First-principles data

LDA gives WPd4 (I4/m) a DOS within ~0.2 eV of E_F of 0.734 states/eV per atom. rSCAN predicts that HfPd3 (Pm-3m) has a DOS within ~0.4 eV of E_F of 0.407 states/eV per atom. MACE-MPA-0 (machine-learned potential) gives InAl3N4 (Amm2) an average volume per atom of 11.8 Å3/atom. r2SCAN-L gives RbAlS₂ (C2/c) a direction-averaged hole mass m_h (harmonic mean) of 1.744 m0. HSE06+D3(BJ) predicts that In₄Se₃S (R3m) (at 2 GPa) (remark: without LO-TO splitting) has an ω_max(Γ) of 288 1/cm. LDA gives MgZn₄Se₅ (I-4) an elastic constant C13 of 62.47 GPa, an elastic constant C33 of 91.96 GPa, an elastic constant C44 of 33.23 GPa, a Voigt-Reuss-Hill Poisson ratio ν_VRH of 0.352, a longitudinal wave speed c_L in a polycrystal of 4.526 km/s and an isotropic aggregate V_S of 2.162 km/s. PBEsol gives Ti₅Mo₃ (Cmmm) a room-temperature resistivity of 37.8 μΩ·cm. r2SCAN-L gives IrRu2 (Immm) a ΔE_f of 0.00 eV/atom. rMS-RPBEl gives YTi₂N₃ (I4/mmm) (at 6 GPa) a DOS within ~0.2 eV of E_F of 0.386 states/eV per atom. r²SCAN gives TiAuGa (F-43m) (on the lattice of HfAuGa) a softest optical mode frequency at q = 0 (negative if unstable) of 150.4 1/cm. PET-OMAD-S (machine-learned potential) gives B11 TiCu an average volume per atom of 13.8 Å3/atom. Experiment gives it a volume of 14.22 Å³/atom (diffraction). r²SCAN gives Y₂Ga₂Al₃As₇ (R3m) a ΔE_f of -0.68 eV/atom. PBEsol predicts that NaLiSnO3 (C2) has a ΔE_f of -1.75 eV/atom. r²SCAN gives CsYW₂O₈ (P-3m1) a ΔE_f of -2.74 eV/atom. r²SCAN gives Cd₃Zn₂Te₅ (Imm2) a calculated direct band gap of 1.297 eV. Experiment gives Zn0.40Cd0.60Te (alloy, F-43m) a band gap of 1.84 eV (film, 4.5 K, exciton photoluminescence plus binding energy). PET-OMat-S (machine-learned potential) gives BeZnSn₂Sb₃P (P1) a softest optical mode frequency at q = 0 (negative if unstable) of 60.24 1/cm.